Computed values

GGA-PBEsol predicts that the (001) face of monoclinic Hf4BeSr23O32 (Cm, no. 8) (remark: may be polar) has a surface energy of 0.60 J/m².
the Bethe-Salpeter equation (on r2SCAN's bands, from HSE06's gap) gives Zn3V2O8 (Cmce) (gap: HSE06) a photon energy of the first bright exciton (counted from HSE06's gap) of 3.64 eV.
r²SCAN gives the (201) surface of LiAu2Si (Pnma) a surface energy of 0.70 J/m².
r2SCAN, against HSE06's band edges gives interstitial H in Al2Si2O7 (C2/c) a defect's donor level, below the conduction-band bottom of 2.19 eV, a defect's deepest level, from the nearer band edge of 2.19 eV, a defect's acceptor level, above the valence-band top of 5.00 eV and a formation energy of interstitial H⁺ at the valence-band top, from H2 gas of -2.23 eV.
r2SCAN+rVV10 predicts that trigonal MnZn3S4 (P3m1, no. 156) has a flatness of the equilibrium shape of 1 and a mean surface energy of the equilibrium shape of 0.77 J/m².
r²SCAN gives the (211) face of CsCl-type IrSc a work function of 3.49 eV.
G0W0 with the Bethe-Salpeter equation (from r2SCAN) predicts that monoclinic Nb2SrO6 (P21/c, no. 14) has a theoretical optical gap by G0W0 and the Bethe-Salpeter equation of 4.14 eV, an energy of the lowest direct exciton by G0W0 and the Bethe-Salpeter equation of 4.14 eV and a theoretical binding energy of the exciton that the optical gap counts of 0.73 eV. In experiments on it, the band gap is 4.18 eV (powder, UV-vis diffuse reflectance absorption edge).
the study of a defect (r2SCAN+rVV10, against HSE06's band edges) predicts that Cd-site Zn (ZnCd) in rhombohedral AlCdSbTe (R3m, no. 160) has a defect's formation energy in mid-gap, under the growth that favours it of -0.01 eV.
r²SCAN predicts that tetragonal W4Nb5 (I4/mmm, no. 139) has a formation energy of -0.04 eV per atom.
r²SCAN predicts that cubic Ag3AsO4 (P-43n, no. 218) has a density of 6.63 g/cm³, an energy above competing phases of 9 meV/atom and a cohesive energy of 3.58 eV/atom. In the lab, it shows a density of 6.657 g/cm³ (298 K).
r²SCAN predicts that AlZr2C MAX phase has a formation energy of -0.74 eV per atom.
r²SCAN predicts that orthorhombic Ca2BN (Cmcm, no. 63) has a largest atomic moment of 0.22 μB, a magnetisation of 0.00 T, a size of the spin polarisation at Fermi level of 0.00 % and a lead of parallel spins over the best other order of -10 meV per magnetic atom.
G0W0@r2SCAN (with r2SCAN's spin-orbit coupling added) predicts that orthorhombic GaAsSe3 (Cmc21, no. 36) has a theoretical least direct gap by G0W0 with spin-orbit coupling of 1.95 eV and a theoretical excess of the least direct gap over the band gap by G0W0 with spin-orbit coupling of 0.36 eV.
r²SCAN gives the (110) face of cubic GaAs an adsorption energy of whole CH4 in r2SCAN of -0.08 eV.
vdW-DF-cx gives rhombohedral Bi2Te3 (R-3m, no. 166) a formation energy of -0.22 eV per atom. As measured, it has a formation enthalpy of -77.4 kJ/mol, or -0.1604 eV/atom (298 K).
r2SCANh predicts that monoclinic Sn11YbBa4O16 (Pm, no. 6) (non-spin-polarized) has a volume of 19.4 Å³ per atom.
r²SCAN predicts that pyrargyrite Ag3SbS3 (R3c, no. 161) has an electronic permittivity by r2SCAN of 8.50.
r²SCAN predicts that rhombohedral InScTe2 (R-3m, no. 166) has an energy of the cheapest swap of two unlike atoms of 1.62 eV.
r²SCAN gives monoclinic Nb2Ti3C5 (C2/m, no. 12) a net magnetic moment of 0.00 μB per atom.
r²SCAN predicts that MgGeTeO6 (P312) has a bulk modulus of 138 GPa.
r²SCAN predicts that tetragonal PdBaGe3 (I4mm, no. 107) has a formation energy of -0.59 eV per atom.
r²SCAN gives rhombohedral TiZr4C5 (R-3m, no. 166) a bulk modulus of 234 GPa.
r²SCAN predicts that monoclinic BiYCaSrO6 (P21, no. 4) has a formation energy of -2.66 eV per atom.
r2SCAN+rVV10, at 300 K with vibrations gives HgZnTe2 (P-4m2) a volume at 300 K with vibrations by r2SCAN of 31.47 Å³ per atom.
r2SCAN+rVV10 predicts that orthorhombic Sn4AgCs3 (Pmmn, no. 59) has a volume of 42.5 Å³ per atom.
RPBE predicts that the (10-10) face of hexagonal Hf3GeN2 (P63/mmc, no. 194) has an adsorption energy of N by RPBE of -0.85 eV.
HSE06, as a correction to r2SCAN+rVV10 gives the (110) face of tetragonal Mn2CaF6 (P42/mnm, no. 136) an ionisation energy by HSE06 of 7.45 eV and an electron affinity by HSE06 at the most stable face of 2.25 eV.
r²SCAN predicts that orthorhombic CdCu2SiSe3S (Pmn21, no. 31) (remark: no self-trapped carrier was found) has a hole self-trapping energy of 0.00 eV.
r²SCAN gives tetragonal NbHfSi (I4/mmm, no. 139) a theoretical band gap of 0.00 eV.
a Pourbaix diagram (r2SCAN, with tabulated energies of ions and oxides) gives orthorhombic Bi4CaO9 (Cmc21, no. 36) (pH: 7) a driving force to decompose in water at pH 7 and 1.23 V of 0.08 eV per atom, a share of its atoms other than O and H that dissolve or leave as gas at pH 7 and 1.23 V of 20 % and a volume of the solids with oxygen that it turns into at pH 7 and 1.23 V, over its own of 0.8.
r2SCAN+U, at the ground state's structure predicts that tetragonal CdBaCl4 (I41/a, no. 88) has an estimated depth of Ce³⁺'s 5d level below the conduction band of 0.99 eV.
r²SCAN predicts that trigonal TaHfN (P3m1, no. 156) has a mean surface energy of the equilibrium shape of 2.294 J/m², a share of the equilibrium shape on its main form of face of 77 %, a flatness of the equilibrium shape of 1, an elongation of the equilibrium shape of 1.15, a sphericity of the equilibrium shape of 0.88 and a formation energy of a 5 nm particle of -0.925 eV per atom.